Compound & Space group & Case & Method & Result & experimental value \\
\hline
alpha-LiGaO2 & - & - & PBEsol, at 300 K with vibrations & atomic volume at 300 K with phonon contributions (PBEsol) 9.02 Å³/atom & LiGaO2 (Pna21): volume = 10.75 Å³/atom (diffraction) \\
Sr3CaSi2S8 & P1 & - & DFT-r2SCAN & formation enthalpy -1.8 eV atom⁻¹ & - \\
Mg6SbPN2 & No. 123 & - & DFT-HSE06 & computed Eg 1.7 eV & - \\
orthorhombic Ga2Se3 & No. 44 & - & DFT-HSE06 & total magnetic moment per atom 0.0 μB/atom & - \\
Li2Ti4N5 & No. 164 & - & DFT-r2SCAN & logarithmic average phonon frequency ω_log in r2SCAN 26.8 meV; r2SCAN London penetration depth λL in the clean limit 66 nm; clean-limit coherence length (r2SCAN) 17 nm; relative width of the superconducting gap distribution on the Fermi surface (r2SCAN functional) 23 %; twice the first moment of the Eliashberg function α²F(ω) in r2SCAN 1262 meV²; depairing current density Jd of the defect-free crystal 138 MA/cm² & - \\
BaSrPd & P213 & temperature: 300 & PET-OMAD, anharmonic (SCPH), static frequency at 300 K, on a structure that the potential relaxed and DFT didn't & static ω(Γ) of the lowest optical branch at T = 300 K (SCPH, MLIP) -17 cm^-1 & - \\
Cs6PtTe2 & P-62m & - & r2SCAN+rVV10 & static relative permittivity 9 & - \\
Rh3CdIn2 & No. 164 & - & linear response in PBEsol & total EPC strength 0.05 & - \\